Calculated properties

PBE+D3(BJ) run on SbSBr in Pnma, No. 62, Cl_Br defect, 1/8 substitution finished: substitution energy E_sub = -0.12 eV
r²SCAN run on SiC in Pmma, No. 51 finished: enthalpy of formation = 0.15 eV atom⁻¹; vs observed: SiC (phase not stated): formation enthalpy -65.3 kJ/mol (298 K)
r²SCAN run on MgSnO2 in P21/m, No. 11, (010) slab, 3.5 Å slab finished: IP = 4.90 eV
GGA-PBEsol run on MgPb in R-3m, (11-20) surface, 3.6 Å film finished: density of electronic states g(E) within roughly 0.2 eV on either side of the Fermi level = 0.626 states/eV per atom
DFT-LDA run on Mg2CdZnO4 in R3m, No. 160, Cu_Cd defect, 1/4 substitution finished: calculated gap between the highest occupied and lowest unoccupied levels = 0.000 eV
PBEsol0 run on Al3Ga2As3Sb2 in R3m, No. 160 finished: calculated E_g = 1.13 eV
r²SCAN run on HfSiC2 in P63mc, No. 186, H_i^× defect, (0001) biaxial strain ε = +0.8% (indexed on the ordered crystal's axes), 32 atoms per cell (remark: doubtful) finished: total spin moment m_s of the cell = 0.375 μB, maximum spin magnetic moment on a single atom = 0.011 μB
DFT-LDA run on wurtzite InSb in P63mc, (10-10) surface, 3.9 Å film finished: calculated lowest direct bandgap = 1.382 eV; vs observed: bulk InSb (F-43m): band gap 0.16 eV
GGA-PBE run on HfTiGe2Si2 in C2, No. 5, (100) slab, 4.4 Å slab finished: surface energy = 1.26 J/m²
GGA-PBE run on NaBiSe2 in Fd-3m, No. 227, (001) slab, 15.1 Å slab finished: IP = 4.87 eV
r²SCAN run on V2MnFe in P4/mmm, (110) surface, 6.0 Å film (remark: doubtful) finished: magnetic moment = 0.21 Bohr magnetons per atom
PBE+U run on Cr2O2BrCl, atomically thin sheet finished: maximum spin magnetic moment on a single atom = 2.952 μB